Simulation summary

[SCAN] vanadium boride (VB₄) (space group No. 71): calculated bandgap energy = 0.0 eV
[GGA-PBEsol] zirconium niobium nitride (Zr₄NbN₅) (space group No. 166): atomic volume = 12 Å³/atom
[MACE-MPA-0 (machine-learned potential)] NbMo4 (space group C2/m): G_Hill = 103.1 GPa, Young's modulus E in the Hill approximation = 277.3 GPa, Poisson's ratio (Voigt–Reuss–Hill average) = 0.345, polycrystalline longitudinal elastic wave velocity vl = 6.669 km s⁻¹, speed of sound (shear waves, polycrystal) = 3.243 km s⁻¹, elastic Debye temperature θD = 429.1 K; vs experiment: Nb0.2Mo0.8 (alloy, bcc, Im-3m): Debye temperature 461 K (calorimetric)
[HSE] PdAu₂ intermetallic (space group No. 12): average DOS within approximately ±0.2 eV of the Fermi level = 0.240 states/eV per atom
[GGA-PBEsol] uranium bismuth nitride (U₂BiN₂) (space group No. 139): atomic volume = 18 Å³/atom; vs experiment: volume 19.37 Å³/atom (diffraction)
[HSE06+D3] C₆H₃Br₃ (space group No. 15): theoretical density = 2.556 g/cm^3, mean nearest-neighbor separation = 1.357 Å, lattice parameter a = 10.34 Å, cell length b = 11.26 Å, cell parameter along the c axis = 7.806 Å, lattice angle β of the conventional cell = 115.9 °
[TM] Sc2S2Te (space group Immm): atomic volume = 25 Å³/atom
[MACE-MPA-0 (machine-learned potential)] scandium copper silicide (ScCu₂Si₂) (space group No. 139), at 16 gigapascals: atomic volume = 13 Å³/atom